Ge2CO2 (space group I-4m2) by PBE+D3(BJ) => lowest optical phonon frequency at Γ (imaginary shown as negative) 161.5 cm-1, direction-averaged optical dielectric constant 5.024, n_avg (long-wavelength limit, mean over directions) 2.241
Be12Ta (space group I4/mmm) by PBEsol => lattice constant a 7.308 angstrom, unit-cell edge length c 4.199 angstrom, density ρ 4.281 g/cc, average nearest-neighbor distance 2.163 angstrom, d_min(Ta–first shell) 2.572 angstrom, longest Ta bond length in the first coordination shell 2.789 angstrom [measured: a = 7.334, c = 4.267 Å (ThMn12 type), density = 4.182 g/cm³ (X-ray density)]
KPbAs (space group P42/mmc) by SevenNet-0 (machine-learned potential) (remark: without LO-TO splitting) => highest optical phonon frequency at Γ 272 cm-1
CaCu5-type LaCo5 by LAK => DOS near E_F (about ±0.2 eV) 1.151 states/eV per atom, spin polarization around the Fermi energy -75.09 %, largest on-site spin moment 1.817 Bohr magnetons [measured: ordered moment = 1.6 μB (for Co, 293 K, time-of-flight neutron powder diffraction)]